First-principles data

formula & symmetry & system & method & result & experimental value \\
\hline
Ge1 Sb2 Se4 & R-3m, No. 166 & at 1 GPa & r2SCAN+rVV10 & computed smallest direct gap 0.155 eV & - \\
Ag1 Au1 Cs2 S4 Ti1 & C222, No. 21 & at 0.5 GPa & PBEsol & computed smallest direct gap 1.796 eV & - \\
Au1 Br1 Cs1 Rb1 & F-43m, No. 216 & cell parameters taken from CsRbAuI & HSE06 & computed smallest direct gap 3.820 eV & - \\
Ag2 Na1 Te2 Tl1 & P-3m1, No. 164 & - & B1WC & computed smallest direct gap 1.094 eV & - \\
BrCl & Cmcm & +1% biaxial strain in the (100) plane & HSE06+D3 & computed smallest direct gap 3.271 eV & - \\
CsTlHfF6 & P312 & - & HSE06 & computed smallest direct gap 6.462 eV & - \\
ordered Mg0.25Zn0.75O & P-43m, No. 215 & -1.5% axial strain in the [001] direction & HSE06 & computed smallest direct gap 3.014 eV & Mg0.25Zn0.75O (alloy, wurtzite, P63mc): band gap = 3.8 eV (film, 300 K, optical absorption) \\
SrBi2TiO6 & R3 & at 4 GPa & r2SCAN+D3(BJ) & computed smallest direct gap 3.261 eV & - \\
Rb2MgCdF6 & Fm-3m & - & PBEsol & computed smallest direct gap 5.082 eV & - \\
As1 F6 N1 S2 & C2/m, No. 12 & at 1.5 GPa & r2SCAN+D3(BJ) & computed smallest direct gap 2.546 eV & - \\
Sr4N2HI & R-3m & on the lattice of Ba4N2HI & PBE0+SOC & computed smallest direct gap 3.186 eV & - \\
Al2 As3 In2 Sb1 & P-4m2, No. 115 & [001] axis strained by +1.5%, remaining dimensions unchanged & SCAN0 & computed smallest direct gap 1.765 eV & - \\
BaPtAs2O8 & C2/m & - & TPSSh & computed smallest direct gap 2.867 eV & - \\
Al1 Ga2 In3 P6 & P-4m2, No. 115 & cell parameters taken from In3Ga2AlAs6 & HISS & computed smallest direct gap 1.681 eV & - \\
Al1 B1 P2 & R3m, No. 160 & +2% axial strain in the [0001] direction & WC & computed smallest direct gap 1.498 eV & - \\
H2 Li1 Na1 S2 & C2, No. 5 & - & PBEsol+D3(BJ) & computed smallest direct gap 3.181 eV & - \\
Ba1 F6 Sn1 & Fm-3m, No. 225 & (001) plane strained biaxially by -0.8% & r2SCAN & computed smallest direct gap 6.865 eV & - \\
Al1 Ga1 Hg1 S3 Se1 & P1, No. 1 & (010) plane strained biaxially by -1% & HSE06 & computed smallest direct gap 2.560 eV & - \\
As4 Mg1 Si2 Zn1 & I-4, No. 82 & - & PBEsol & computed smallest direct gap 1.077 eV & - \\
Ag2 Cl6 In1 K1 & R-3, No. 148 & - & TPSSh & computed smallest direct gap 3.522 eV & - \\
Br2 Mg1 Sr1 & R-3m, No. 166 & - & HSE06 & computed smallest direct gap 1.614 eV; hole mass (harmonic mean over directions) 0.500 m_e; elastic constant C11 15.09 GPa; elastic constant C12 3.16 GPa; elastic constant C13 0.49 GPa; elastic constant C33 2.55 GPa & - \\
Cu2 Ga1 Lu1 S4 & I-4, No. 82 & - & DD-RSH-CAM & computed smallest direct gap 3.321 eV & - \\
As1 Ba3 Br3 & Pm-3m, No. 221 & - & HSE06 & computed smallest direct gap 1.603 eV & - \\
tetragonal Sr2MgMoO6 & - & - & HSE06 & computed smallest direct gap 3.667 eV & band gap = 2.7 eV (powder, diffuse reflectance) \\